Computed values

| Crystal | Space group | Method | Remark | Mean atomic volume [A^3/atom] | measured |
|---|---|---|---|---|---|
| Cd3MgS2Se2 | R3m | r²SCAN+rVV10 | - | 26.1 | - |
| IrN2 | Pnnm | optB88-vdW | - | 9.3 | - |
| gamma-GeTe | Pnma | r²SCAN+rVV10 | doubtful: a label or description may not fit the structure that was computed | 27.0 | GeTe (Fm-3m): volume = 27.27 Å³/atom (diffraction) |
| Cs3ScF6 | I4/m | DFT-r2SCAN | - | 21.9 | - |